Calculated properties

Bi₂InRh₃ (P6₃/mcm, no. 193) by PBEsol -> phonon contribution to the resistivity at room temperature along the best-conducting axis, including spin-orbit effects 11.30 μΩ·cm, ρ_max/ρ_min over crystal directions (SOC included) 16.51, Ziman electron-phonon resistivity at 77 K with SOC 6.60 μΩ·cm, temperature coefficient of the phonon-limited resistivity at room temperature with spin-orbit coupling 0.342 % per K, Drude relaxation time at room temperature with spin-orbit coupling 8.8 fs, ħω_p (PBEsol+SOC) 4.28 eV
Mg₃Dy (Fm-3m, no. 225) by r2SCAN (remark: 4f moments left out) -> net magnetization 0.0 μ_B/atom
Zn₂NaKAs₂ (P-3m1, no. 164) by HSE06 -> computed band gap Eg 1.3 eV
H-type lanthanum disilicate by r2SCAN0 -> average volume per atom 13 Å³/atom; vs expt.: volume 13.17 Å³/atom (diffraction)